Simulation summary

CuCdGaS3 [Cm, no. 8], T/K = 600 | r²SCAN | lattice thermal conductivity 2.7 W/(m K) | kL (no isotope scattering) 2.7 W/(m K) | κL at 100 nm grain size 1.7 W/(m K) | phonon thermal diffusivity Dph 1.4 mm²/s | isochoric heat capacity per unit volume 1.96 MJ/(m³ K) | anharmonic phonon linewidth as a percentage of phonon frequency (weighted by heat capacity) 5.7
SrY2O4 [Fd-3m], at 300 K | r²SCAN | lattice thermal conductivity 13 W/(m K) | kL (no isotope scattering) 13 W/(m K) | κL at 100 nm grain size 6.5 W/(m K) | phonon thermal diffusivity Dph 6.3 mm²/s | isochoric heat capacity per unit volume 2.06 MJ/(m³ K) | anharmonic phonon linewidth as a percentage of phonon frequency (weighted by heat capacity) 1.6 [experimental value: SrY2O4 (Pnma): thermal conductivity 7.6 W/(m K) (polycrystal, 99% dense, 300 K, laser flash with DSC heat capacity)]
BaCaZnSb2 [Cmc21], at 600 K | r2SCAN+rVV10 | κ_lat (a axis) 1.3 W/(m K) | κ_lat (b axis) 0.92 W/(m K) | κL along c 0.77 W/(m K)
Sr2FeGaO5 [Cmc21, no. 36], T/K = 300 | r2SCAN+U | κ_lat (a axis) 3.6 W/(m K) | κ_lat (b axis) 1.8 W/(m K) | κL along c 2.0 W/(m K)
MgCr4Se8 [F-43m], at 600 K | r²SCAN (remark: metallic, and in good metals electrons carry most of the heat; the lattice part leaves out scattering by electrons, so may be too high) | lattice thermal conductivity 1.8 W/(m K) | kL (no isotope scattering) 1.8 W/(m K) | κL at 100 nm grain size 1.3 W/(m K) | phonon thermal diffusivity Dph 0.96 mm²/s | isochoric heat capacity per unit volume 1.85 MJ/(m³ K) | anharmonic phonon linewidth as a percentage of phonon frequency (weighted by heat capacity) 4.1
Sr6TeSe2S3 [C2/m], at 600 K | r2SCAN+rVV10 | lattice thermal conductivity 2.5 W/(m K) | kL (no isotope scattering) 2.5 W/(m K) | κL at 100 nm grain size 1.8 W/(m K) | phonon thermal diffusivity Dph 1.8 mm²/s | isochoric heat capacity per unit volume 1.37 MJ/(m³ K) | anharmonic phonon linewidth as a percentage of phonon frequency (weighted by heat capacity) 3.1
SrPdF4 [I4/mcm], at 600 K | r²SCAN | lattice thermal conductivity 2.6 W/(m K) | kL (no isotope scattering) 2.6 W/(m K) | κL at 100 nm grain size 2.1 W/(m K) | phonon thermal diffusivity Dph 0.98 mm²/s | isochoric heat capacity per unit volume 2.64 MJ/(m³ K) | anharmonic phonon linewidth as a percentage of phonon frequency (weighted by heat capacity) 6.8
HfTi3N4 [Pm-3m, no. 221], T/K = 600 | r²SCAN (remark: metallic, and in good metals electrons carry most of the heat; by r2SCAN, their part is 34 W/(m K) at 300 K; the lattice part leaves out scattering by electrons, so may be too high) | lattice thermal conductivity 11 W/(m K) | kL (no isotope scattering) 11 W/(m K) | κL at 100 nm grain size 6.6 W/(m K) | phonon thermal diffusivity Dph 2.9 mm²/s | isochoric heat capacity per unit volume 3.80 MJ/(m³ K) | anharmonic phonon linewidth as a percentage of phonon frequency (weighted by heat capacity) 3.6
Cs2UO2Se2 [C2/m, no. 12], T/K = 600 | r2SCAN+rVV10 | lattice thermal conductivity 0.73 W/(m K) | kL (no isotope scattering) 0.74 W/(m K) | κL at 100 nm grain size 0.64 W/(m K) | phonon thermal diffusivity Dph 0.53 mm²/s | isochoric heat capacity per unit volume 1.38 MJ/(m³ K) | anharmonic phonon linewidth as a percentage of phonon frequency (weighted by heat capacity) 5.6
MnFeTi2O6 [P1, no. 1], T/K = 600 | r2SCAN+U | lattice thermal conductivity 3.9 W/(m K) | kL (no isotope scattering) 3.9 W/(m K) | κL at 100 nm grain size 3.1 W/(m K) | phonon thermal diffusivity Dph 1.1 mm²/s | isochoric heat capacity per unit volume 3.57 MJ/(m³ K) | anharmonic phonon linewidth as a percentage of phonon frequency (weighted by heat capacity) 5.8
MnPtPaO6 [C2/c, no. 15], T/K = 600 | r²SCAN | lattice thermal conductivity 2.7 W/(m K) | kL (no isotope scattering) 2.7 W/(m K) | κL at 100 nm grain size 2.3 W/(m K) | phonon thermal diffusivity Dph 0.85 mm²/s | isochoric heat capacity per unit volume 3.23 MJ/(m³ K) | anharmonic phonon linewidth as a percentage of phonon frequency (weighted by heat capacity) 2.9
Hg2As3Br [C2/c], at 600 K | r2SCAN+rVV10 | κ_lat (a axis) 0.60 W/(m K) | κ_lat (b axis) 0.48 W/(m K) | κL along c 0.47 W/(m K)
CaLaNS [R3m, no. 160], T/K = 300 | r²SCAN | κ_lat (a axis) 5.4 W/(m K) | κ_lat (b axis) 5.4 W/(m K) | κL along c 4.7 W/(m K)
HfZr2Ni4Bi2Sb2 [I-42m, no. 121], T/K = 600 | r²SCAN | κ_lat (a axis) 3.3 W/(m K) | κ_lat (b axis) 3.3 W/(m K) | κL along c 3.3 W/(m K)
zircon-type samarium orthoarsenate, T/K = 300 | r²SCAN | lattice thermal conductivity 11 W/(m K) | kL (no isotope scattering) 11 W/(m K) | κL at 100 nm grain size 7.0 W/(m K) | phonon thermal diffusivity Dph 4.9 mm²/s | isochoric heat capacity per unit volume 2.23 MJ/(m³ K) | anharmonic phonon linewidth as a percentage of phonon frequency (weighted by heat capacity) 1.3
cupric sulfate (CuSO4) [P21/m, no. 11], T/K = 300 | r2SCAN+rVV10 | lattice thermal conductivity 1.6 W/(m K) | kL (no isotope scattering) 1.6 W/(m K) | κL at 100 nm grain size 1.4 W/(m K) | phonon thermal diffusivity Dph 0.71 mm²/s | isochoric heat capacity per unit volume 2.25 MJ/(m³ K) | anharmonic phonon linewidth as a percentage of phonon frequency (weighted by heat capacity) 4.4